Calculations on CoCu<sub>2</sub>Ba<sub>2</sub>O<sub>2</sub>Se<sub>2</sub> [I4/mmm, tetragonal] with r2SCAN meta-GGA (remark: doubtful: the run may have ended in a false, metastable or unconverged electronic or spin state; without LO-TO splitting) yield a maximum zone-center phonon frequency (no LO-TO splitting) of 430 1/cm. With PET-OMat-S (machine-learned potential), we obtain for CuRhMg<sub>4</sub> [I422, tetragonal] an average volume per atom of 18 A^3/atom. With r2SCAN meta-GGA, we obtain for SrNiCuSi [R3m] a near-Fermi-level density of states (DOS, window half-width ≈ 0.2 eV) of 0.424 states/eV per atom, an average band velocity magnitude at E<sub>F</sub> of 5.879 10⁵ m/s, a Drude ħω_p (rms average over x, y and z) of 5.049 eV, a bare in-plane plasma frequency ω<sub>p</sub>,ab of 6.103 eV, an orientationally averaged ρλ figure of merit of 14.11 10⁻¹⁶ Ω m² and a basal-plane ρλ of 9.824 10⁻¹⁶ Ω m². Calculations on tellurium (Te) [Cmmm, orthorhombic] with r²SCAN+D3(BJ) (remark: doubtful: the cell's symmetry or starting geometry may have kept it from a lower structure) yield a near-Fermi-level density of states (DOS, window half-width ≈ 0.4 eV) of 0.581 states/eV per atom. Calculations on Mg<sub>2</sub>Ge<sub>4</sub>S<sub>3</sub>Se<sub>3</sub> [Cm, monoclinic] with GW (G₀W₀@r²SCAN) yield a calculated electronic band gap of 0.8 eV. With r2SCAN meta-GGA, we obtain for PdCdF6 [R-3] (remark: doubtful: two programs disagree under PBEsol) a lattice thermal conductivity at room temperature, averaged over x, y and z of 2.941 W/(m K), an in-plane (⊥ c) lattice thermal conductivity at room temperature of 2.547 W/(m K), a κ<sub>L</sub>,c(300 K) of 3.729 W/(m K) and an average lattice thermal conductivity of the isotopically pure crystal at room temperature of 2.948 W/(m K). Calculations on ZnV<sub>5</sub> [Cmmm, orthorhombic] with DFT (PBEsol) (remark: without LO-TO splitting) yield a maximum zone-center phonon frequency (no LO-TO splitting) of 301 1/cm. Calculations on Al<sub>2</sub>FeSi [P6<sub>3</sub>/mmc, hexagonal] with rMS-RPBEl yield a near-Fermi-level density of states (DOS, window half-width ≈ 0.2 eV) of 0.351 states/eV per atom. With PBE0, we obtain for chalcopyrite copper aluminum diselenide an average volume per atom of 22 A^3/atom. In experiments on CuAlSe2 (I-42d), the volume is 21.54 Å³/atom (diffraction). With BLYP, we obtain for CuCoMo<sub>6</sub> [Pm-3, cubic] a near-Fermi-level density of states (DOS, window half-width ≈ 0.2 eV) of 1.164 states/eV per atom and a spin polarization near the Fermi level of -15.57 %. Calculations on RuMoNb [P4/nmm, tetragonal] with DFT (PBEsol) (remark: without LO-TO splitting) yield a maximum zone-center phonon frequency (no LO-TO splitting) of 284 1/cm. Calculations on SnPb<sub>2</sub>Se<sub>2</sub>Te [P3m1, trigonal] with HSE06 hybrid DFT (remark: without LO-TO splitting) yield a maximum zone-center phonon frequency (no LO-TO splitting) of 150 1/cm. With DFT (PBEsol), we obtain for WMo2 [Fd-3m] (on the lattice of WCr2) a near-Fermi-level density of states (DOS, window half-width ≈ 0.2 eV) of 0.938 states/eV per atom. With PET-MAD-S 1.6 (machine-learned potential), we obtain for ZnNiNa<sub>2</sub>O<sub>4</sub> [P2/m, monoclinic] (+1.2% uniaxial strain along [100]) a ΔE vs. the undeformed cell of 0.833 meV/atom and a uniaxial tensile stress (negative in compression) of 2.190 GPa. Calculations on CoNiS<sub>2</sub> [P-4m2, tetragonal] with r²SCAN+rVV10 (remark: not the ground state) yield a frequency of the lowest Γ-point optical mode (negative values denote imaginary frequencies) of 170.4 1/cm. With r²SCAN+rVV10, we obtain for CrCdGaF6 [P312] a heat of formation of -2.5 eV/atom.